DFT results

Compound; Symmetry; Method; Result; observed
V4Co2Ni3Si3; C2; DFT (r2SCAN); "largest site-resolved magnetic moment 1.27 Bohr magnetons; saturation magnetization 0.00 T; absolute value of the spin polarization at EF 0.0 %; min(E_non-FM) − EFM -25 meV per magnetic atom"; -
VNi2; Cmcm; DFT (r2SCAN); average volume per atom 11.2 Å3/atom; VNi2 (Immm): volume 11.57 Å³/atom (diffraction)
Na2Cd2O3; I41md, #109; DFT (r2SCAN); computed energy gap 1.15 eV; -
YRhIr; Imma, #74; DFT (r2SCAN); average volume per atom 17.7 Å3/atom; -